DFT results

When a Re-on-Mg substitution (Re(Mg)) in wurtzite-derived Mg2PN3 (on 1 of 16 sublattice sites) is calculated with r²SCAN+D3(BJ)-ATM, the calculated widest gap near the Fermi level is 1.081 eV and the calculated gap between filled and empty levels is 1.081 eV. As measured, undoped Mg2PN3 (Cmc21) has a band gap of 5.0 eV (powder, diffuse reflectance).
When a La-on-Y substitution (La(Y)) in monoclinic Ca2YAu3 (C2/m) (on 1 of 4 sublattice sites) is calculated with HSE06, the density of states within about 0.4 eV of the Fermi level is 0.526 states/eV per atom.
We ran PBEsol on monoclinic TlIn3Sc4O8 (Pm) and found that its volume is 16.8 Å³ per atom.
We ran r2SCAN on a Hg-on-Al substitution (Hg(Al)) (site 6 of 9) in trigonal Pt4Cu2Al9 (P3m1) (on 1 of 27 sublattice sites) and found that its substitution energy is 1.18 eV.
When the (001) monoclinic CoNi2Se4 surface (C2/m) (5.3 Å slab) is calculated with PBEsol+DMFT, the largest lasting moment of a d shell in the paramagnet is 0.161 μB, the largest instantaneous moment of a d shell is 1.432 μB and the mass enhancement of the quasiparticles is 1.297.
We ran r2SCAN on rhombohedral W2Fe3Al2 (R3m) and found that its calculated widest gap near the Fermi level is 0.214 eV and its calculated gap between filled and empty levels is 0.214 eV.
We ran r2SCAN on the (110) tetragonal Mg2Rh surface (I4/mmm) (6.7 Å slab) and found that its surface energy is 1.45 J/m².
We ran PBEsol on a Cd-on-In substitution (Cd(In)) (site 1 of 2) in rhombohedral KInCl3 (R3) (on 1 of 8 sublattice sites) (remark: doubtful) and found that its substitution energy is 0.71 eV.
When a S-on-Br substitution (S(Br)) (next to 1 Ca and 2 Pb) in a sheet of Ca2PbBr6 (on 1 of 18 sublattice sites) is calculated with HSEsol, the calculated widest gap near the Fermi level is 3.195 eV, the net spin moment of the cell is 1 μB and the largest spin moment on one atom is 0.473 μB.
When a neutral Nb antisite on the Ta site (Nb(Ta)) (8-fold site) in tetragonal Ta3NbMo2 (P4/mmm) (24-atom simulation cell, with respect to the elemental phases) is calculated with PET-OMat-S (machine-learned potential), the defect formation energy is 0.17 eV.
We ran MEAM (force field) on the (100) monoclinic Pt5Al surface (C2/m) (17.2 Å slab) and found that its surface energy is 2.32 J/m².
When a neutral P antisite on the Sb site (P(Sb)) (next to 4 In) in orthorhombic In3AlP2Sb2 (Amm2) (32-atom simulation cell, with respect to the elemental phases) is calculated with AM05 (remark: doubtful: it includes the strain energy of another functional's geometry), the defect formation energy is -0.54 eV.
We ran rVV10 on hexagonal Zr3Pt2AuAl3 (P-62m) and found that its calculated band gap is 0.00 eV.
When rhombohedral SrIr2CuGa4 (R-3m) is calculated with r2SCAN, the density of states within about 0.2 eV of the Fermi level is 0.424 states/eV per atom.
We ran PBEsol on In substituting for Si (next to 4 Ni) in VNiSi (P3m1) (1 in 12) and found that its substitution energy is 1.50 eV.
When Cl substituting for Te in Sc3Sb2Te (P63/mmc) (1 in 6) is calculated with PBEsol, the density of states within about 0.4 eV of the Fermi level is 0.448 states/eV per atom.
When ZnGeSbP (I212121) is calculated with HISS, the hole mass (harmonic mean over directions) is 0.176 m_e and the energy of mixing from ZnGeP2 and ZnGeSb2 in the I-42d structure is 74.27 meV/atom.
We ran TM on the (010) surface of LuBiO4 (C2/c) (10.9 Å film) (remark: doubtful: it includes the strain energy of another functional's geometry) and found that its surface energy is 1.50 J/m².
We ran r2SCAN on monoclinic TaV2N (C2/m) and found that its volume is 12.4 Å³ per atom.
When triclinic In6TiGa11Sb18 (P1) is calculated with LDA (remark: doubtful: the moment doesn't fit the electron count, so bands are partly filled on this k-mesh), the largest spin moment on one atom is 0.639 μB.
When triclinic InSb3S2Te4 (P1) is calculated with optB86b-vdW (remark: doubtful: it includes the strain energy of another functional's geometry), the energy of formation is -0.20 eV per atom.
We ran optB86b-vdW on a C-on-N substitution (C(N)) (site 5 of 8) in trigonal W2Mo5CrN8 (P3m1) (12.5% C-doped) and found that its density of states within about 0.4 eV of the Fermi level is 0.456 states/eV per atom.
When a neutral Al vacancy (site 5 of 5) in In2Al5P3Sb4 (Cm) (42-atom cell, from the pure elements) is calculated with PBEsol, the defect formation energy is 1.92 eV.
We ran HISS on the (10-10) rhombohedral Hf6NO surface (R-3) (8.0 Å slab) and found that its density of states within about 0.2 eV of the Fermi level is 0.421 states/eV per atom.
We ran PET-MAD-S 1.6+D3(BJ) (machine-learned potential) on triclinic B2TeSeS2 (P-1) (remark: doubtful: the cell and its end members may not have kept one structure) and found that its energy of mixing from BSeS and BTeS in the P-1 structure is 2.547 meV/atom.
We ran r²SCAN+rVV10 on orthorhombic V6CrOs5 (Immm) and found that its energy of formation is -0.32 eV per atom.
We ran HSE06 on the (100) surface of MgAuZn2 (I4/mmm) (8.1 Å film) and found that its work function is 4.00 eV.
When monoclinic Pb3GeO8 (P2) is calculated with PBEsol0, the calculated band gap is 1.27 eV.
When the (100) surface of AgCu2Al (Pmmn) (6.4 Å film) is calculated with HSEsol, the calculated band gap is 0.00 eV.
We ran r²SCAN+SOC on the (001) orthorhombic V3Ru surface (Cmcm) (6.3 Å slab) and found that its work function is 4.74 eV.
We ran PBEsol on trigonal Sn6Ge5Si (P3m1) and found that its density of states within about 0.4 eV of the Fermi level is 0.183 states/eV per atom.
When the (100) monoclinic InAl2Sb3 surface (C2) (13.3 Å slab) is calculated with SevenNet-l3i5 (machine-learned potential), the surface energy is 0.38 J/m².